First-principles data

- O3SrTi (Imma): rSCAN calculated energy gap 2.40 eV; vs experiment: O3SrTi (cubic perovskite): band gap = 3.3 eV (stated as direct at zone centre)
- AgP2Ta (R-3m): TPSS calculated energy gap 0.00 eV
- BaMnO3 (R3m): PBEsol (remark: doubtful) harmonic mean of the directional hole effective masses 3.377 m0
- α-Cl3Mo, -1.2% biaxial strain in the (001) plane: rVV10 unit-cell parameter a 6.076 Å, unit-cell parameter b 9.735 Å, c 6.340 Å, ρ_calc 3.756 g/cm³, average nearest-neighbor distance 2.429 Å, distance from chlorine to the closest atom in its first coordination shell 2.392 Å; vs experiment: Cl3Mo (C2/m): a = 6.112, b = 9.782, c = 6.315 Å (300 K, powder X-ray diffraction, on the paper's own axes); unstrained Cl3Mo (α, C2/m): density = 3.74 g/cm³
- BiIn2Se4 (P4/nnc): HSEsol calculated energy gap 2.23 eV
- Cd2O6SiSn (Fm-3m): PBE calculated energy gap 0.20 eV
- BiCsF4 (R-3m), +2.25% shear strain between [0001] and [1-100]: HSE06@PBE calculated energy gap 6.03 eV
- BaCdF4 (R-3m): PBE atomic volume 17.1 Å³/atom
- Al12MoTaTi2 (P4/mmm): r2SCAN unit-cell parameter a 3.807 Å, c 16.98 Å, ρ_calc 4.701 g/cm³, average nearest-neighbor distance 2.692 Å, distance from tantalum to the closest atom in its first coordination shell 2.692 Å, longest center-to-vertex distance in the Ta coordination polyhedron 2.869 Å
- B2FeNi3 (Fmm2), -0.75% biaxial strain in the (100) plane: PBE atomic volume 8.8 Å³/atom
- AlAsBiIn (R3m): LDA (remark: without LO-TO splitting) highest phonon wavenumber at q = 0 (without LO–TO splitting) 349 cm^-1
- Ca2O6PbSn (P4/mmm): PBEsol DOS near E_F (about ±0.2 eV) 0.015 states/eV per atom
- AsNb4P3 (C2), -3% biaxial strain in the (001) plane, other dimensions held: LDA average nearest-neighbor distance 2.447 Å, distance from niobium to the closest atom in its first coordination shell 2.435 Å, longest center-to-vertex distance in the Nb coordination polyhedron 2.534 Å
- GaAlAsP (Pm), -1.5% uniaxial strain along [010]: PBEsol atomic volume 21.3 Å³/atom
- Al3Ga2In3N8 (P3m1), -2.4% uniaxial strain along [11-20]: SevenNet-0 (machine-learned potential) atomic volume 12.7 Å³/atom
- Al3AsP2 (C222), +0.8% biaxial strain in the (001) plane: GFN1-xTB (tight binding) strain energy 0.802 meV per atom, direction-averaged in-plane stress σ_ip (positive for tension) 0.747 GPa
- N2NbTa (C2), +1% biaxial strain in the (010) plane: PBE DOS near E_F (about ±0.4 eV) 0.135 states/eV per atom, strain energy 4.115 meV per atom, direction-averaged in-plane stress σ_ip (positive for tension) 5.735 GPa
- Ga6In2Se5Te3 (P3m1), +2.4% shear strain between [1-100] and [0001]: SevenNet-0+D3(BJ) (machine-learned potential) strain energy 0.294 meV per atom, τ_shear 0.138 GPa
- InBiGaAlSb4 (Aem2), -3% biaxial strain in the (100) plane: PBEsol DOS near E_F (about ±0.4 eV) 0.283 states/eV per atom, strain energy 10.34 meV per atom, direction-averaged in-plane stress σ_ip (positive for tension) -1.412 GPa
- Y2CrFeO6 (P21/c): PBE+U net magnetization 0.20 Bohr magnetons per atom
- O3ScY (R-3c), at 5 GPa: PBE unit-cell parameter a 5.707 Å, c 14.62 Å, ρ_calc 4.396 g/cm³, average nearest-neighbor distance 2.017 Å, distance from oxygen to the closest atom in its first coordination shell 1.962 Å, longest center-to-vertex distance in the O coordination polyhedron 1.962 Å; vs experiment: O3ScY (perovskite, Pnma) at ambient pressure: density = 4.931 g/cm³ (from unit-cell volume)
- Gd2O3 (P-4m2): HSE06 calculated energy gap 2.72 eV; vs experiment: Gd2O3 (Ia-3): band gap = 5.3 eV (approximate)
- Fe4Ni (I4/mmm): PBEsol ρ_calc 8.420 g/cm³, average nearest-neighbor distance 2.434 Å, unit-cell parameter a 2.825 Å, c 13.94 Å, average distance from the Ni site to its 8 nearest neighbors 2.438 Å
- HgNPSi (P3m1): PBE C44 31.45 GPa
- In2SeTe, 2D slab, -2% uniaxial strain in its plane, at right angles to a shortest lattice vector: r2SCAN (remark: doubtful) ionization energy 5.49 eV
- Zr4S5SeTe2 (P3m1), at 2 GPa: rev-vdW-DF2 DOS near E_F (about ±0.4 eV) 0.487 states/eV per atom
- Ge9Si5 (R3m): MACE-MPA-0 (machine-learned potential) formation enthalpy 0.02 eV atom⁻¹
- Hf2ZrNbO8 (P-42m): SevenNet-0 (machine-learned potential) (remark: without LO-TO splitting) highest phonon wavenumber at q = 0 (without LO–TO splitting) 633 cm^-1
- B2 RhY (Pm-3m), -0.75% uniaxial strain along [001]: LDA min. optical phonon freq. at Γ (imag. as negative) 149.2 cm^-1
- Ta3TiSi8 (C222), -1.2% uniaxial strain along [010]: LAK DOS near E_F (about ±0.4 eV) 0.264 states/eV per atom, strain energy 2.097 meV per atom, σ (uniaxial, tension positive) -3.903 GPa
- AsB2N (R3m), on the lattice of B2NP: r2SCAN DOS near E_F (about ±0.2 eV) 0.052 states/eV per atom
- Fe2Mo2NbSc (Imm2), +0.5% uniaxial strain along [010]: PBEsol DOS near E_F (about ±0.2 eV) 1.056 states/eV per atom, strain energy 0.191 meV per atom, σ (uniaxial, tension positive) 1.224 GPa